Computed values

Experimentally, Ba2MnTeO6 (Fm-3m) has a volume of 13.84 Å³/atom (100 K, diffraction). According to PBE, Ba2MnTeO6 (Fm-3m) has an average volume per atom of 14.1 Å^3/atom.
According to r²SCAN, magnesium zirconate (MgZrO3) (R-3) has a crystallographic density Dx of 4.68 g/cm^3, an E_hull (compound itself excluded from the hull) of 70 meV per atom and an atomization energy per atom of 6.55 eV/atom.
According to r²SCAN, Mg2Ni3GaH2 (P4/mmm) has an enthalpy of formation of -0.26 eV/atom.
According to r²SCAN+U, with faces that PET-OMat relaxed and DFT didn't, LaFeO4 (I41/amd) has a formation energy of a 5 nm nanoparticle (slabs relaxed with an MLIP only) of -2.133 eV/atom.